Calculated properties

PET-OMat-S (machine-learned potential) predicts that Au₂CoIn₂ (space group #156) has a V/N of 19.6 Å³/atom. r2SCAN meta-GGA gives Al₂In₄La₃ (space group #12) a V/N of 27.0 Å³/atom. DFT (PBEsol) gives Co₅Ir (space group #189) a V/N of 11.0 Å³/atom. r2SCAN+D3(BJ) predicts that S₅TeVW₂ (space group #156) has a V/N of 18.9 Å³/atom. DFT (PBEsol) gives As₄Ca₃Cu₂Mg₂ (space group #164) a V/N of 20.9 Å³/atom. MACE-MPA-0 (machine-learned potential) gives Co₄CuPt₅ (space group #123) ((001) plane strained biaxially by +2%) a V/N of 13.8 Å³/atom. DFT (PBEsol) gives Ag₁₂AuIn₃ (space group #123) a V/N of 17.5 Å³/atom. DFT-LDA predicts that Pt₂TaTi (space group #123) has a V/N of 15.7 Å³/atom. HSE06 hybrid DFT gives pyrochlore Ca₂O₇Ta₂ (-1.6% uniaxial deformation along [111]) a V/N of 12.8 Å³/atom. In experiments on unstrained Ca2O7Ta2 (Fd-3m), the volume is 12.67 Å³/atom (diffraction). DFT (PBEsol) predicts that Mo₃Ta₃W₂ (space group #47) ((001) plane strained biaxially by +1%) has a V/N of 16.4 Å³/atom. optB86b-vdW gives Re₄Ta₂W (space group #12) a V/N of 15.8 Å³/atom. r2SCAN+D3(BJ) predicts that 4Hb-TaSe2 (space group P63/mmc) (+1.2% biaxial strain in the (10-10) plane) has a V/N of 22.3 Å³/atom. As measured, unstrained TaSe2 (P63/mmc) has a volume of 21.75 Å³/atom (diffraction).